First-principles data

HfSb2 (I4/mcm) by MS-B86bl -> calculated electronic band gap 0.00 eV
HfTa5N6 (P-6m2), on the lattice of HfZr5N6 by HSE06 hybrid DFT -> calculated electronic band gap 0.00 eV
TlInZnSiTe4 (I222) by HSE06 hybrid DFT -> calculated electronic band gap 0.58 eV
NaAgCdSiTe4 (I-4) by TASK -> calculated electronic band gap 2.25 eV
FePd4Au (Pmmm) by PBEsol+DMFT -> calculated electronic band gap 0.00 eV
Cs2CaZn2Se3S (Cm), at the lattice parameters of Cs2SrZn2Se3S by DFT (PBEsol) -> calculated electronic band gap 1.87 eV
TaTe4 (P4/mcc), +1.6% uniaxial strain parallel to [001] by HISS+SOC -> calculated electronic band gap 0.00 eV [experiment: unstrained TaTe4 (P4/mcc): band gap = 0 eV (metallic, no gap)]
Ti2Se (P63/mmc), biaxially strained by -1.2% in the (0001) plane by DFT (PBEsol) -> calculated electronic band gap 0.00 eV
LiCuF2 (R-3m) by HSE06 hybrid DFT -> calculated electronic band gap 3.61 eV
BSeCl (Amm2) by rVV10 -> calculated electronic band gap 1.79 eV
HfGe2TiO8 (Cmm2) by HLE17 -> calculated electronic band gap 1.96 eV
SiGeO4 (Cc) by r2SCAN+rVV10 -> calculated electronic band gap 5.30 eV